Calculated properties

[PBEsol] C3 N1 Ti4 [Pm-3m, #221], -0.8% biaxial strain in the (001) plane: density = 5.213 g/cm³, mean distance to the nearest neighbour = 2.118 Å, shortest distance from N to its first shell of neighbours = 2.118 Å, longest distance from N to its first shell of neighbours = 2.143 Å, strain normal to the (001) plane = 0.359 %
[PBE+D3(BJ)] AlB5As6 [Amm2], at 2 GPa: volume = 17 Å³ per atom
[PET-OMat-S (machine-learned potential)] Hg4 S7 Se1 Zn4 [P3m1, #156]: shear modulus (Hill average) = 21.98 GPa, Young's modulus (Hill average) = 58.25 GPa, elastic constant C11 = 80.33 GPa, elastic constant C12 = 40.83 GPa, elastic constant C13 = 38.23 GPa, elastic constant C33 = 108.0 GPa
[rev-vdW-DF2] Bi1 Sb1 Sn1 Te4 [R3m, #160]: energy of formation = -0.2 eV per atom
[LAK] Al1 Ga2 In1 O6 [Cm, #8]: mean electron mass = 0.28 electron masses
[HSEsol] Al1 In1 O6 Zn3 [R3m, #160]: calculated smallest direct gap = 2.977 eV
[LDA] SnGeTe2 [R3m]: volume = 28 Å³ per atom
[LDA (VWN)] Cd1 S2 Sn1 [R3m, #160], +1.5% uniaxial strain along [1-100]: hole mass (harmonic mean over directions) = 0.410 m_e
[PBEsol] molybdenum(IV) sulfide, atomically thin sheet, on the lattice of MoSe2: mean distance to the nearest neighbour = 2.420 Å, height between the outermost atoms = 3.037 Å, mean distance from the S site to its 3 nearest neighbours = 2.420 Å
[PBEsol] Mg4I5Br3, sheet, +4.5% biaxial strain in its plane: electron affinity = 3.0 eV
[LDA] NiAs-type nickel bismuthide [P6_3/mmc, #194]: density of states within about 0.2 eV of the Fermi level = 0.590 states/eV per atom, mean Fermi velocity = 6.276 10⁵ m/s
[PBE+D3] wurtzite indium(III) nitride [P6_3mc, #186]: lowest optical phonon at the zone centre (negative if imaginary) = 74.20 cm⁻¹
[LAK] gallium(II) telluride, atomically thin sheet: energy of formation = -0.4 eV per atom
[PBE] aluminium oxide [R-3, #148], -4.5% biaxial strain in the (0001) plane: volume = 9 Å³ per atom [experiment: unstrained Al2O3 (R-3c): volume = 8.48 Å³/atom (diffraction)]
[PBEsol] Co1 Ti1 [Pm-3m, #221]: density = 6.964 g/cm³, mean distance to the nearest neighbour = 2.548 Å, lattice constant a = 2.942 Å, mean distance from the Ti site to its 8 nearest neighbours = 2.548 Å [experiment: a = 2.986 Å (CsCl type)]
[r²SCAN+D4] rock-salt lanthanum antimonide: bulk modulus = 56 GPa [experiment: bulk modulus = 71.5 GPa]